- Lu2RuNi3 [R-3m], -2.4% biaxial strain in the (10-10) plane: PET-OMat-S (machine-learned potential) (remark: without LO-TO splitting) highest optical phonon frequency at Γ 299 cm^-1
- BaCo2Ga2Sn4Sr [Amm2]: PBEsol frequency of the lowest Γ-point optical mode (negative values denote imaginary frequencies) 50.28 cm^-1
- BaNi2Pt3 [P6/mmm]: MACE-MPA-0 (machine-learned potential) E_f -0.39 eV/atom
- MoW4Zr [F-43m]: HISS density of states within about 0.2 eV of the Fermi energy 0.549 states/eV per atom
- KAuH2 [Immm]: r2SCAN (remark: without LO-TO splitting) highest optical phonon frequency at Γ 1289 cm^-1
- BeCd2MgTe4 [P-42m], biaxial ε∥ = +0.8%, (001) plane: PBEsol (remark: without LO-TO splitting) highest optical phonon frequency at Γ 407 cm^-1
- Cd3MgO4 [P-43m], +1.5% uniaxial deformation along [110]: r2SCAN V/N 15.1 Å^3/atom
- Cd3HgMn2Te6 [P3m1]: PBEsol (remark: not the ground state) E_f -0.17 eV/atom
- CuHg2As2O8 [P-1]: PBEsol (remark: doubtful: two programs disagree under PBEsol) average electron effective mass 0.74 m_e
- As2CRb2 [C2/m]: r2SCAN theoretical Eg^dir 1.812 eV
- Br5Fr2Na3 [C2/m]: r2SCAN+D3(BJ)-ATM average electron effective mass 0.34 m_e
- 6H-CSi, pressure: 7.5 GPa: r2SCAN V/N 10.0 Å^3/atom; vs observed: CSi (6-layer polytype, P63mc) at ambient pressure: volume = 10.36 Å³/atom (diffraction)
- Mg2Si [P4/nmm]: PBEsol density of states within about 0.2 eV of the Fermi energy 0.294 states/eV per atom, direction-averaged Drude plasma frequency 4.361 eV, free-carrier plasma energy in the ab plane 4.862 eV, Drude plasma frequency for light polarized along c 3.130 eV, ⟨ρλ⟩ (orientational average) 18.85 10⁻¹⁶ Ω m², ρ0λ within the basal plane 15.43 10⁻¹⁶ Ω m²
- A15 Ta3Si [Pm-3n]: PET-MAD-S 1.6 (machine-learned potential) E_f -0.33 eV/atom; vs observed: Ta3Si (P42/n): formation enthalpy = -37 kcal/mol (298 K)
- MnAl3 [Pm-3m], at 12 GPa: PBEsol theoretical VBM–CBM gap 0.00 eV; vs observed: MnAl3 (phase not stated) at ambient pressure: band gap = 0 eV (metallic, no gap)
- LaSc2Si6 [P6/mmm]: PET-OMat-S (machine-learned potential) G_Hill 15.00 GPa, Hill-averaged Young's modulus 42.37 GPa, C11 114.4 GPa, C12 110.4 GPa, C13 48.81 GPa, C33 104.8 GPa